First-principles data

Crystal	Symmetry	Case	expt.	Method	Result
V3NbO10	P21	compare: mixture	-	RPBE	volume in RPBE 16.86 Å³ per atom; formation energy in RPBE -2.311 eV per atom
Fe3Ta	P63/mmc	compare: mixture	-	RPBE	volume in RPBE 13.17 Å³ per atom; formation energy in RPBE 0.020 eV per atom; largest moment on an atom in RPBE 1.90 μB
Zr2Hf4K2C3O6	C2/m	compare: mixture	-	RPBE	volume in RPBE 15.15 Å³ per atom; formation energy in RPBE -2.007 eV per atom
ZnSr6Ba23O30	P1	compare: mixture	-	RPBE	volume in RPBE 21.54 Å³ per atom; formation energy in RPBE -2.343 eV per atom
Fe4BP2	I4/mcm	compare: mixture	-	RPBE	volume in RPBE 10.98 Å³ per atom; formation energy in RPBE -0.298 eV per atom; largest moment on an atom in RPBE 1.56 μB
Co2HfB2	I4/mmm	compare: mixture	-	RPBE	volume in RPBE 10.38 Å³ per atom; formation energy in RPBE -0.648 eV per atom
Co4LaB	P6/mmm	compare: mixture	-	RPBE	volume in RPBE 13.36 Å³ per atom; formation energy in RPBE -0.184 eV per atom; largest moment on an atom in RPBE 1.73 μB
tetragonal YC2	I4/mmm	compare: mixture	volume = 13.95 Å³/atom (diffraction), formation enthalpy = -0.3904 eV/atom (tetragonal, 298 K)	RPBE	volume in RPBE 14.33 Å³ per atom; formation energy in RPBE -0.192 eV per atom
Tc2Mg5N8	Pm	compare: mixture	-	RPBE	volume in RPBE 14.39 Å³ per atom; formation energy in RPBE -0.358 eV per atom
AlLa3	Pm-3m	compare: structure	-	RPBE	volume in RPBE 32.10 Å³ per atom; formation energy in RPBE -0.172 eV per atom
NiHfAs	R3m	compare: structure	-	RPBE	volume in RPBE 16.46 Å³ per atom; formation energy in RPBE -0.664 eV per atom
NiTa	P4/nmm	compare: mixture	-	RPBE	volume in RPBE 14.88 Å³ per atom; formation energy in RPBE -0.256 eV per atom